With r²SCAN+U, we obtain for Li2AlCrO4 in P2/m, monoclinic a max. atomic moment of 2.41 μ_B, a saturation magnetization of 0.00 T and a min(E_non-FM) − EFM of -38 meV per magnetic atom.
With r²SCAN+U, we obtain for KFeIO6 in P312 (remark: the magnetic order is undecided) a net magnetic moment μ of 0.44 Bohr magnetons per atom.
Calculations on Rb2Fe3B2O8 in P321, trigonal with the learned potential PET-OMATPES, at its own relaxed structure and not DFT's yield an equilibrium volume predicted by a machine-learned interatomic potential of 13.99 Å^3/atom, a MLIP formation energy (MLIP-relaxed structures) of -1.956 eV/atom and a MLIP energy above competing phases (MLIP-relaxed structures) of 62 meV atom⁻¹.
With DFT (r2SCAN), we obtain for rock-salt chromium(III) nitride in Fm-3m, cubic a cell volume per atom of 8.9 Å^3/atom. In the lab, CrN (Fm-3m) shows a volume of 8.92 Å³/atom (diffraction).
Calculations on VCr2Ge2 in Pbcm, orthorhombic with DFT (r2SCAN) yield a net magnetic moment μ of 0.00 Bohr magnetons per atom.
With DFT-PBE, we obtain for Cs2Ag2HfTe4 in P42/mcm, tetragonal (no spin) a calculated smallest direct gap of 1.88 eV.
Calculations on Na2CdSiS4 in I-4, tetragonal with HSEsol yield a calculated bandgap of 3.78 eV.
Calculations on O3-type potassium chromite with hybrid DFT (HSE06) yield a calculated bandgap of 4.82 eV.
Calculations on CsRbPd2Cl6 in Fm-3m with r²SCAN+rVV10 yield a formation energy of -1.41 eV/atom.
Calculations on Li2RhBi in F-43m, cubic with DFT (r2SCAN) yield a net magnetic moment μ of 0.00 Bohr magnetons per atom.
Calculations on magnesium tellurite in R-3, rhombohedral with DFT-PBE yield a calculated bandgap of 3.74 eV.
With DFT (r2SCAN), we obtain for LuZrNi2Sn2 in R3m, rhombohedral a net magnetic moment μ of 0.00 Bohr magnetons per atom.
Calculations on CsInP2 in C2221, orthorhombic with r²SCAN+rVV10 yield a calculated density of 4.25 g/cm³, an energy above the convex hull of competing phases of 27 meV atom⁻¹ and a cohesive energy per atom of 3.11 eV/atom.
Calculations on LuCo4B in P6/mmm, hexagonal with DFT (r2SCAN) (remark: the magnetic order is undecided) yield a net magnetic moment μ of 0.76 Bohr magnetons per atom. Experimentally, LuCo4B (P6/mmm) has a saturation moment per atom of 0.357 μB.
Calculations on LiFeS2 in R3m, rhombohedral with DFT (r2SCAN) yield a max. atomic moment of 3.46 μ_B, a saturation magnetization of 0.00 T and a min(E_non-FM) − EFM of -250 meV per magnetic atom.
With DFT (r2SCAN), we obtain for Ba2BiInS5 in Cmc21, orthorhombic a net magnetic moment μ of 0.00 Bohr magnetons per atom.